First-principles data

YFe2 (space group P6_3/mmc) | revPBE | magnetic moment per atom 1.0 μB/atom [lab value: YFe2 (cubic, Fd-3m): saturation moment per atom = 0.967 μB (magnetization)]
zinc-blende AlP (space group F-43m), -3% biaxial strain in the (110) plane | GW (G0W0 from PBE) | calculated Eg^dir 3.929 eV [lab value: unstrained AlP (F-43m): smallest direct gap = 3.62 eV (experimental value from Madelung's handbook)]
delta2-MoN, under uniaxial strain of +4.5% in the [11-20] direction | PBE | mean atomic volume 10 Å3/atom [lab value: unstrained MoN (P63mc): volume = 10.01 Å³/atom (diffraction)]
NaBiTi2O6 (space group P4/mmm) | HSE06 | calculated bandgap 3.4 eV [lab value: Bi0.5Na0.5TiO3 (rhombohedral perovskite, R3c): band gap = 3.07 eV (powder, UV-vis absorption)]
NaV3NbO9 (space group Pmn2_1) | PBE+U | ΔHf -2.6 eV/atom
ZrTa3Si4 (space group Cmc2_1) | PBEsol | mean density of states in a window of roughly ±0.4 eV centred on EF 0.496 states/eV per atom
ZrSSe (space group P3m1) | MACE-MPA-0+D3(BJ) (machine-learned potential) | bulk modulus 35 GPa
NiAg3 (space group Pm-3m) | EAM (force field) | bulk modulus 118 GPa